First-principles data

rVV10 predicts that C$_{8}$H$_{4}$N$_{2}$S$_{2}$ (P2$_{1}$/c) (at 1.5 GPa) (remark: doubtful) has a mean electron mass of 4.00 electron masses.

DFT (LDA) gives C$_{6}$H$_{16}$Al$_{2}$Cl$_{4}$N$_{2}$ (P$\bar{1}$) (+0.5% uniaxial strain along [010]) a calculated band gap of 5.47 eV.

DFT-PBEsol gives rock-salt potassium bromide (Fm$\bar{3}$m) (-1.5% uniaxial strain along [111]) (remark: without LO-TO splitting) a top optical phonon of 114 cm⁻¹. When KBr (Fm-3m) is measured, the highest zone-centre phonon is 115 cm⁻¹ (film, far-infrared transmission).

DFT (LDA) predicts that GST124 (R$\bar{3}$m) (+4.5% biaxial strain in the (0001) plane) has a density of states within about 0.2 eV of the Fermi level of 0.496 states/eV per atom.

LAK gives MoTi$_{3}$ (Cmcm) (remark: doubtful: it includes the strain energy of another functional's geometry) an energy of formation of 0.01 eV per atom.

DFT-PBEsol gives HgPb4Se5 (R-3m) a volume of 27.2 Å³ per atom.

optPBE-vdW gives cubic perovskite FeBaO$_{3}$ (+1.2% uniaxial strain along [111]) a density of states within about 0.2 eV of the Fermi level of 0.251 states/eV per atom, a spin polarisation near the Fermi level of -20.83 %, a largest spin moment on one atom of 2.858 μB, an energy relative to the unstrained cell of 1.380 meV/atom and a uniaxial stress, positive in tension of 3.085 GPa.

DFT-HSE06 gives Cu$_{4}$CoNb (F$\bar{4}$3m) a density of states within about 0.2 eV of the Fermi level of 0.155 states/eV per atom.